Rb2MoWCl12 in R-3m, +3% isotropic strain within the (0001) plane; DFT (r2SCAN); lattice parameter a: 9.821 Å; c lattice constant: 17.02 Å; volumetric mass density: 3.069 g/cc; average nearest-neighbor distance ⟨dNN⟩: 2.470 Å; smallest first-neighbour distance of chlorine: 2.317 Å; longest Cl bond length in the first coordination shell: 2.358 Å
CsUAuTe3 in Cmcm, +2.4% biaxial strain in the (010) plane; DFT (PBEsol); lattice parameter a: 4.423 Å; unit-cell parameter b: 16.49 Å; c lattice constant: 11.41 Å; volumetric mass density: 7.590 g/cc; average nearest-neighbor distance ⟨dNN⟩: 2.967 Å; smallest first-neighbour distance of gold: 2.732 Å
Zn4P6N12S in I-43m; hybrid DFT (HSE06); lattice parameter a: 8.179 Å; volumetric mass density: 3.930 g/cc; average nearest-neighbor distance ⟨dNN⟩: 1.727 Å [experiment: a = 8.204 Å (cubic), density = 3.86 g/cm³ (cubic, X-ray density from lattice parameter)]
Co3CuAl2 in P3m1, at 4.5 gigapascals; DFT (PBEsol); lattice parameter a: 2.580 Å; c lattice constant: 11.81 Å; volumetric mass density: 7.175 g/cc; average nearest-neighbor distance ⟨dNN⟩: 2.436 Å
Nb2Mo2CN3 in P3m1, at 1.5 GPa; DFT (r2SCAN); lattice parameter a: 2.917 Å; c lattice constant: 11.49 Å; volumetric mass density: 8.470 g/cc; average nearest-neighbor distance ⟨dNN⟩: 2.178 Å; smallest first-neighbour distance of carbon: 2.218 Å; longest C bond length in the first coordination shell: 2.222 Å
Ca2RuCoSn4 in Amm2; DFT (r2SCAN); lattice parameter a: 7.424 Å; unit-cell parameter b: 4.270 Å; c lattice constant: 10.95 Å; volumetric mass density: 6.839 g/cc; average nearest-neighbor distance ⟨dNN⟩: 2.755 Å; smallest first-neighbour distance of ruthenium: 2.723 Å
IrCoAl2 in P4/mmm, +3% biaxial strain in the (001) plane; DFT (r2SCAN); lattice parameter a: 3.018 Å; c lattice constant: 5.682 Å; volumetric mass density: 9.790 g/cc; average nearest-neighbor distance ⟨dNN⟩: 2.542 Å; smallest first-neighbour distance of cobalt: 2.520 Å; longest Co bond length in the first coordination shell: 2.520 Å
C4H12I4N2 in P-1, at 3 GPa; hybrid DFT (HSE06); lattice parameter a: 6.364 Å; unit-cell parameter b: 7.158 Å; c lattice constant: 7.818 Å; volumetric mass density: 3.508 g/cc; average nearest-neighbor distance ⟨dNN⟩: 1.359 Å; smallest first-neighbour distance of carbon: 1.084 Å [experiment: C4H12I4N2 (P-1): a = 6.515, b = 7.495, c = 8.13 Å (single crystal, 295 K, single-crystal X-ray diffraction, on the paper's own axes)]
HfZr2Mn3 in P-3m1, no spin; DFT (r2SCAN); lattice parameter a: 4.474 Å; c lattice constant: 10.94 Å; volumetric mass density: 9.211 g/cc; average nearest-neighbor distance ⟨dNN⟩: 2.723 Å
Cd2Zn5S4Se3 in R3m; DFT (r2SCAN); lattice parameter a: 3.974 Å; c lattice constant: 69.02 Å; volumetric mass density: 4.838 g/cc; average nearest-neighbor distance ⟨dNN⟩: 2.388 Å
Sc4O in Cmce; DFT (r2SCAN); lattice parameter a: 6.489 Å; unit-cell parameter b: 11.54 Å; c lattice constant: 5.214 Å; volumetric mass density: 3.332 g/cc; average nearest-neighbor distance ⟨dNN⟩: 2.241 Å
Sn2Ge3Te5 in Immm; DFT (r2SCAN); lattice parameter a: 4.326 Å; unit-cell parameter b: 6.146 Å; c lattice constant: 21.73 Å; volumetric mass density: 6.283 g/cc; average nearest-neighbor distance ⟨dNN⟩: 3.017 Å
Ir8Ge in I4/mmm, +3% isotropic strain within the (110) plane; DFT (r2SCAN); lattice parameter a: 8.137 Å; c lattice constant: 4.006 Å; volumetric mass density: 20.21 g/cc; average nearest-neighbor distance ⟨dNN⟩: 2.658 Å; smallest first-neighbour distance of germanium: 2.664 Å; longest Ge bond length in the first coordination shell: 2.914 Å
InGe2Te3 in Immm, -1.5% isotropic strain within the (001) plane; DFT (r2SCAN); lattice parameter a: 4.223 Å; unit-cell parameter b: 5.917 Å; c lattice constant: 13.19 Å; volumetric mass density: 6.478 g/cc; average nearest-neighbor distance ⟨dNN⟩: 2.949 Å; smallest first-neighbour distance of germanium: 2.944 Å
CH7N7O4 in Pc; HSE06+D3; lattice parameter a: 3.474 Å; unit-cell parameter b: 7.288 Å; c lattice constant: 13.76 Å; volumetric mass density: 1.731 g/cc; average nearest-neighbor distance ⟨dNN⟩: 1.114 Å; β (conventional cell): 93.91 deg [experiment: a = 3.599 Å (single crystal, 293 K, single-crystal X-ray diffraction, on the paper's own axes)]
Mn2CoGe in F-43m; DFT (r2SCAN) (remark: doubtful: the run may have ended in a false, metastable or unconverged electronic or spin state); lattice parameter a: 5.952 Å; volumetric mass density: 7.604 g/cc; average nearest-neighbor distance ⟨dNN⟩: 2.577 Å; smallest first-neighbour distance of cobalt: 2.577 Å; longest Co bond length in the first coordination shell: 2.577 Å [experiment: a = 5.8 Å (polycrystal, powder XRD)]